Simulation summary

| compound | symmetry | system | functional | result | observed |
|---|---|---|---|---|---|
| CaFeSb₂O₆ | R3, rhombohedral | in the CaFeBi₂O₆ lattice | HSE06 | theoretical bandgap 2.24 eV | - |
| Hg₃Bi₂S₂Cl₈ | C2/m, monoclinic | biaxially strained by -0.8% in the (100) plane | r2SCAN+D3(BJ) | theoretical minimum vertical band gap 3.489 eV | unstrained Hg3Bi2S2Cl8 (C2/m): band gap = 3.26 eV (optical measurement) |